DFT results

LDA run on Ga4Br7 (No. 166) finished: calculated smallest valence-to-conduction band gap at the same k-point = 2.056 eV
PBE0@PBE run on MgO (No. 225) finished: calculated smallest valence-to-conduction band gap at the same k-point = 7.203 eV [measured: band gap 7.8 eV]
AM05 run on HfSnO4 (No. 65), (100)-plane biaxial strain: +1.6% finished: calculated smallest valence-to-conduction band gap at the same k-point = 1.764 eV
HSE06@PBE run on FeSi-type RuSi (P213) finished: calculated smallest valence-to-conduction band gap at the same k-point = 0.752 eV [measured: band gap 0.31 eV (activated resistivity)]